According to r2SCAN, ZnPtO2 (Pmmm) has a ρ_calc of 9.74 g/cm^3, a cohesive energy Ec of 4.02 eV/atom and a density of states at the Fermi level of 0.228 per eV per atom.

According to r²SCAN+rVV10, Mg4N2S (Fd-3m) has a shear modulus μ of 51 GPa and an elastic modulus of 131 GPa.

At the HSE06 level, PbO (Cmcm) shows a calculated minimum direct band gap of 2.79 eV and a calculated Eg^SOC of 2.73 eV. When PbO (P4/nmm) is measured, the smallest direct gap is 2.84 eV (300 K, optical absorption). When PbO (phase not stated) is measured, the band gap is 2.8 eV.

At the r2SCAN level, MgRuSi (P4/nmm) shows a ρ_calc of 5.11 g/cm^3, an energy above the convex hull of competing phases of 13 meV per atom, a cohesive energy Ec of 4.73 eV/atom and a density of states at the Fermi level of 0.39 per eV per atom.

According to r2SCAN, a neutral vacant vanadium site in CrVS3 (P21/m) has a change in total cell magnetization due to one vacancy of 5 μ_B.

At the r²SCAN+U level, the (110) face of Ca2VWO6 (P21/c) shows a γ_surf of 1.53 J/m2.

According to HSE06, Cs2HfO3 (Cmce) has a calculated energy gap of 4.76 eV.

According to r²SCAN+rVV10, La2YMgO5Cl (P21/c) has a formation energy of -3.51 eV/atom.